Calculated properties

| Crystal | Space group | System | Functional | Remark | Result | observed |
|---|---|---|---|---|---|---|
| V3Pd6Zn2Cd | Cmmm | - | PBEsol | - | volume 14 Å³ per atom | - |
| Sc4Zn3AgSn4 | Imm2 | - | r2SCAN | - | lowest optical phonon at the zone centre (negative if imaginary) -66.24 cm⁻¹ | - |
| BaLaPd2Ga2 | P-3m1 | - | optB88-vdW | - | volume 25 Å³ per atom | - |
| BaRh2Zn3 | P6/mmm | - | HSE06 | without LO-TO splitting | highest zone-center phonon 223 cm⁻¹ | - |
| CaMgVI6 | P312 | +2% biaxial strain in the (0001) plane | MACE-MPA-0+D3(BJ) (machine-learned potential) | - | lowest optical phonon at the zone centre (negative if imaginary) 43.75 cm⁻¹ | - |
| In5AlAs6 | R3 | - | r2SCAN | - | formation energy -0.4 eV per atom | - |
| BaCa | Pm-3m | - | PBEsol | - | bulk modulus 12 GPa | - |
| Ta4Nb3W | P4/mmm | - | HSE06 | - | calculated band gap 0.0 eV | - |
| Zr2Si (dizirconium silicide) | I4/mcm | +0.8% biaxial strain in the (001) plane | r2SCAN | - | strain normal to the (001) plane -0.462 % | - |
| MgCdZn2Se4 | R3m | - | MACE-MPA-0 (machine-learned potential) | - | lowest optical phonon at the zone centre (negative if imaginary) 32.50 cm⁻¹ | - |
| wolframite-type magnesium molybdate | - | - | r2SCAN+D3(BJ) | without LO-TO splitting | highest zone-center phonon 909 cm⁻¹ | - |
| HgGeS | P3m1 | +1.2% biaxial strain in the (0001) plane | BEEF-vdW | - | volume 30 Å³ per atom | - |
| CdIn2GeO6 | R-3 | - | TM | - | formation energy -1.6 eV per atom | - |
| MgHg2Te3 | Imm2 | - | evGW0@r2SCAN | - | calculated band gap 1.1 eV | - |
| AlB4N3P2 | Imm2 | - | MS0 | - | volume 9 Å³ per atom | - |
| CdHgSSe | P3m1 | - | PBEsol+D3(BJ) | - | formation energy -0.4 eV per atom | - |
| In3Al4P7 | R3m | on the lattice of In3Al4As7 | HSE06 | - | calculated band gap 1.9 eV | - |
| AgAsSe | Pnma | - | r2SCAN | doubtful | mean lattice thermal conductivity at 300 K 0.783 W/(m K); mean lattice thermal conductivity at 300 K with a single isotope of each element 0.784 W/(m K) | - |
| SrAu2O2 | I41/amd | - | r2SCAN+D4 | - | formation energy -1.2 eV per atom | - |
| InAu2AsSe4 | P1 | - | PBEsol | doubtful | static dielectric constant 17 | - |
| TiCu2Zn | F-43m | - | HSE06 | - | volume 13 Å³ per atom | - |
| BaZrF6 | Cmme | - | PET-MAD-S 1.6 (machine-learned potential) | - | volume 15 Å³ per atom | volume 15.02 Å³/atom (293 K, diffraction) |
| Hf3Al2B4 | R32 | -1.6% uniaxial strain along [1-100] | r2SCAN | - | volume 12 Å³ per atom | - |
| LaScZn2 | Fm-3m | - | HISS | doubtful: the average over energy may be far from the value at the Fermi level itself, and can even change the other way | density of states within about 0.2 eV of the Fermi level 0.728 states/eV per atom | - |